{"formula": "Al₃MnBa", "sg": "Pm-3m, no. 221", "xc": "PBEsol", "density of states within about 0.4 eV of the Fermi level [states/eV per atom]": 0.448}
{"formula": "Zn₃BeS₄", "sg": "P-43m, no. 215", "xc": "PET-MAD-S 1.6 (machine-learned potential)", "bulk modulus [GPa]": 79}
{"formula": "Al₂BaTe₄", "sg": "P4/nbm, no. 125", "case": "(100) surface, 4.2 Å thick film", "xc": "HSE06", "electron affinity [eV]": 2.91}
{"formula": "Mn₂Ge", "sg": "P6₃/mmc, no. 194", "case": "arsenic replacing germanium, doped with 25% arsenic", "xc": "optB86b-vdW", "density of states within about 0.4 eV of the Fermi level [states/eV per atom]": 1.001, "spin polarisation near the Fermi level [%]": -11.42, "net spin moment of the cell [μB]": 14.26, "largest spin moment on one atom [μB]": 1.907}
{"formula": "PtKF₆", "sg": "R-3, no. 148", "xc": "SevenNet-0 (machine-learned potential)", "remark": "without LO-TO splitting", "highest zone-center phonon frequency [cm⁻¹]": 578}
{"formula": "cubic perovskite SrSiO₃", "case": "copper replacing silicon, site fraction 1/8", "xc": "r²SCAN", "remark": "doubtful: the moment doesn't fit the electron count, so bands are partly filled on this k-mesh", "computed widest gap near the Fermi level [eV]": 3.929, "computed gap between filled and empty levels [eV]": 0.000}
{"formula": "Pb₇S₂Se₃Te₂", "sg": "P-1, no. 2", "case": "oxygen replacing selenium (site 1 of 2), site fraction 1/6", "xc": "PBEsol", "substitution energy [eV]": -0.28}
{"formula": "CrSeI", "sg": "P2₁/m, no. 11", "case": "sulfur replacing selenium, site fraction 1/8", "xc": "rVV10", "net spin moment of the cell [μB]": 24, "largest spin moment on one atom [μB]": 2.970}
{"formula": "Ag₂PtSr₅", "sg": "P-1, no. 2", "case": "cobalt replacing platinum, site fraction 1/4", "xc": "GAM", "density of states within about 0.4 eV of the Fermi level [states/eV per atom]": 0.770}
{"formula": "HfPbO₃", "sg": "P-1, no. 2", "case": "nitrogen replacing oxygen (next to 3 Hf), site fraction 1/18", "xc": "SevenNet-l3i5 (machine-learned potential)", "substitution energy [eV]": 4.32}
{"formula": "RuNbK₂O₆", "sg": "Fm-3m, no. 225", "xc": "AM05", "density of states within about 0.4 eV of the Fermi level [states/eV per atom]": 0.491}
{"formula": "CuPt₂Co₂", "sg": "Imm2, no. 44", "xc": "HISS", "density of states within about 0.2 eV of the Fermi level [states/eV per atom]": 0.305, "spin polarisation near the Fermi level [%]": -20.82, "largest spin moment on one atom [μB]": 2.375}
{"formula": "Hf₂MgS₄", "sg": "C2/m, no. 12", "case": "(110) surface, 10.2 Å thick film", "xc": "HSE06", "work function [eV]": 4.06}
{"formula": "AuPt₂", "sg": "I4/mmm, no. 139", "case": "(100) surface, 5.6 Å thick film", "xc": "v2-sregTM", "work function [eV]": 5.33}
{"formula": "Ni₉Sc₂Ba", "sg": "R-3m, no. 166", "case": "lutetium replacing scandium, doped with 25% lutetium", "xc": "r²SCAN", "remark": "doubtful", "net spin moment of the cell [μB]": 4.277}
{"formula": "Cd₃MgS₄", "sg": "P3m1, no. 156", "case": "zinc replacing cadmium (site 1 of 3), site fraction 1/12", "xc": "PBE0", "computed widest gap near the Fermi level [eV]": 3.239, "computed gap between filled and empty levels [eV]": 3.239}
{"formula": "TiW₂HfO₈", "sg": "Immm, no. 71", "case": "(001) surface, 10.3 Å thick film", "xc": "BLYP", "work function [eV]": 4.71}
{"formula": "Sr₃BaO₈", "sg": "Fmmm, no. 69", "xc": "PBEsol", "formation energy [eV per atom]": -1.99}
{"formula": "TiAl2", "sg": "Pmmn", "case": "(010) surface, 7.5 Å film", "xc": "PBEsol", "surface energy [J/m²]": 1.66}
{"formula": "rock salt PbTe", "sg": "Fm-3m, no. 225", "case": "hafnium replacing lead, site fraction 1/16", "xc": "DD-r2SCANH", "remark": "doubtful: a hybrid seldom loses a moment, so this one has probably kept a false state from its start", "computed widest gap near the Fermi level [eV]": 1.374, "net spin moment of the cell [μB]": 0.000, "largest spin moment on one atom [μB]": 0.000, "expt.": "undoped PbTe (rock salt, Fm-3m): band gap = 0.19 eV (4 K, earlier experiment)"}
{"formula": "La₂SiBr₂", "sg": "P-3m1, no. 164", "xc": "r2SCAN+D3(BJ)-ATM+SOC", "computed widest gap near the Fermi level [eV]": 0.497, "computed gap between filled and empty levels [eV]": 0.497}
{"formula": "Nb₂TiSi₆", "sg": "C222, no. 21", "case": "(001) surface, 6.6 Å thick film", "xc": "PBEsol", "density of states within about 0.2 eV of the Fermi level [states/eV per atom]": 0.925}
{"formula": "Al₅Sc₄Ba", "sg": "P4/mmm, no. 123", "case": "gallium replacing aluminum (site 3 of 3), site fraction 1/20", "xc": "PBEsol", "substitution energy [eV]": -0.29}
{"formula": "LaYAgCu", "sg": "F-43m", "case": "(110) surface, 12.7 Å film", "xc": "PBEsol", "surface energy [J/m²]": 0.97}
{"formula": "Ni₂Pd₃CoFe₆", "sg": "P4mm, no. 99", "xc": "r2SCAN+rVV10", "density of states within about 0.4 eV of the Fermi level [states/eV per atom]": 0.661, "spin polarisation near the Fermi level [%]": -62.00, "largest spin moment on one atom [μB]": 3.251}
{"formula": "TaCo3", "sg": "P63/mmc", "case": "Ni substituting for Co, 1 in 18", "xc": "HSE06", "remark": "doubtful: it includes the strain energy of another functional's geometry", "substitution energy [eV]": -0.67}
{"formula": "TiK₂Br₄I₂", "sg": "C2/m, no. 12", "case": "(001) surface, 18.7 Å thick film", "xc": "HSE06", "ionization potential [eV]": 6.68}
{"formula": "Heusler InAu₂Th", "case": "(110) surface, 5.0 Å thick film", "xc": "PBEsol", "work function [eV]": 3.96}
{"formula": "Zr₂S", "sg": "P-3m1, no. 164", "xc": "AM05", "density of states within about 0.4 eV of the Fermi level [states/eV per atom]": 0.539}
{"formula": "Ga₄PAs₂Sb", "sg": "Amm2, no. 38", "case": "neutral arsenic vacancy, 32-atom simulation cell, with respect to the elemental phases", "xc": "vdW-DF3-opt1", "remark": "doubtful: it includes the strain energy of another functional's geometry", "formation energy [eV]": 2.18}
{"formula": "Ag2HgSnS3Te", "sg": "Cm", "xc": "HSE06", "remark": "doubtful", "hole mass (harmonic mean over directions) [m_e]": 0.303}
{"formula": "Sn₂SiN₄", "sg": "Imma, no. 74", "xc": "r²SCAN", "computed band gap [eV]": 1.24}